Calculated properties

Within DFT (PBEsol), rock-salt PbTe [Fm-3m, #225] ((001) plane strained biaxially by +2%) (remark: doubtful) is found to have a mean electronic dielectric constant ε∞ of 28.49 and a directionally averaged long-wavelength refractive index of 5.338. Experimentally, unstrained PbTe (Fm-3m) has an electronic permittivity of 32.8 and a refractive index of 5.5 (infrared).
AgSbS2 [R3m, #160] was studied in DFT (PBEsol) (remark: doubtful), where its mean electronic dielectric constant ε∞ equals 14.49 and its directionally averaged long-wavelength refractive index equals 3.807.
Within DFT (PBEsol), CaZn3O4 [Amm2, #38] (remark: doubtful) is found to have a mean electronic dielectric constant ε∞ of 4.436 and a directionally averaged long-wavelength refractive index of 2.106.
ordered Ta0.5Nb0.5N [Imm2, #44] was studied in DFT (PBEsol) (remark: doubtful), where its mean electronic dielectric constant ε∞ equals 22.78 and its directionally averaged long-wavelength refractive index equals 4.773.
Within DFT (r2SCAN), In5GaP6 [P31m, #157] (remark: doubtful) is found to have a mean electronic dielectric constant ε∞ of 9.619.
Within DFT (LDA), hexagonal LiO (+1.5% (0001) biaxial strain, out-of-plane dimension fixed) is found to have a mean electronic dielectric constant ε∞ of 3.189, a directionally averaged long-wavelength refractive index of 1.786 and a linear birefringence (e-ray index minus o-ray index) of 0.320.
Cs2Rb2Cl3Br [P4mm, #99] ((100) plane strained biaxially by +1.6%) was studied in DFT (r2SCAN), where its mean electronic dielectric constant ε∞ equals 2.572.
NaSbO2 [P4mm, #99] (+2% (110) biaxial strain, out-of-plane dimension fixed) was studied in DFT (PBEsol) (remark: doubtful), where its mean electronic dielectric constant ε∞ equals 6.811 and its directionally averaged long-wavelength refractive index equals 2.610.